Mg3CO [Cmme] / MACE-MPA-0 (machine-learned potential) / average volume per atom 14.0 Å^3/atom
ordered AlAs0.5Sb0.5 [P3m1, No. 156] / optB88-vdW / average volume per atom 26.7 Å^3/atom
TaNbC [P3m1, No. 156] / GGA-PBEsol / average volume per atom 13.7 Å^3/atom
HfZr4C2N3 [R3m, No. 160], at 8 GPa / GGA-PBEsol / average volume per atom 11.8 Å^3/atom
PtNiSi [P3m1, No. 156] / MACE-MPA-0 (machine-learned potential) / average volume per atom 13.8 Å^3/atom
PbCaTi2O6 [I-42m, No. 121] / r²SCAN / average volume per atom 11.8 Å^3/atom
AlB2N3 [Cmc21, No. 36], at 8 GPa / r²SCAN / average volume per atom 7.0 Å^3/atom
Co7Cu3 [Amm2, No. 38], [010] axis strained uniaxially by +2% / GGA-PBEsol / average volume per atom 10.7 Å^3/atom
BaAl2ZrO6 [I-42m, No. 121] / r²SCAN / average volume per atom 10.7 Å^3/atom
Sr2NbSnO6 [P4/mmm, No. 123], at 6 GPa / GGA-PBEsol / average volume per atom 12.8 Å^3/atom
ZnTlGaO4 [R3m, No. 160], +0.75% biaxial strain parallel to (10-10) / GGA-PBEsol / average volume per atom 12.3 Å^3/atom
delta-NbNi3 / r²SCAN / average volume per atom 12.1 Å^3/atom [measured: volume 12.32 Å³/atom (diffraction)]
Ti2NP [R-3m, No. 166] / GGA-PBE / average volume per atom 12.4 Å^3/atom
ordered Mg0.5Zn0.5O [P4/mmm, No. 123], [100] axis strained uniaxially by +1% / rigid-ion Morse (force field) / average volume per atom 9.3 Å^3/atom
TaMoS2Se2 [P-6m2, No. 187], [1-100] axis strained uniaxially by -1.5% / PBE+D3(BJ) / average volume per atom 19.0 Å^3/atom
Nb2Ti2CN3 [Cmmm, No. 65] / PET-OMat-S (machine-learned potential) / average volume per atom 10.6 Å^3/atom